crystal & symmetry & theory & remark & volume [Å³/atom] & experiment \\
\hline
CaCdH2O2F2 & Pm & r²SCAN & - & 12 & - \\
TiZrZn2 & No. 225 & vdW-DF-cx & - & 16 & - \\
TiPdCuIn & F-43m & HSE & - & 16 & - \\
silver nickelate & No. 12 & SevenNet-l3i5 (machine-learned potential) & doubtful: it relaxed to a cell whose proportions differ from the given one's by over 8% & 11 & AgNiO2 (R-3m): volume = 11.45 Å³/atom (diffraction) \\
ε-Fe2N-type divanadium carbide & - & HSE & - & 11 & V2C (Pbcn): volume = 10.99 Å³/atom (diffraction) \\
Zr2ReRh & P4/mmm & HSE & - & 18 & - \\
ZnO & Pm-3n & LDA & - & 14 & ZnO (P63mc): volume = 11.80 Å³/atom (diffraction) \\
Al2S2Te & No. 12 & HSE06+D3(BJ) & - & 22 & - \\
Nb3Mo4Cu & No. 139 & GGA-PBEsol & - & 16 & - \\
YCu2Ga2 & I4/mmm & MACE-MPA-0 (machine-learned potential) & - & 17 & - \\
Zr8Sn3Ge & P422 & PET-OMat-S (machine-learned potential) & - & 22 & - \\
SrPt2Cd3 & No. 191 & r²SCAN & - & 22 & - \\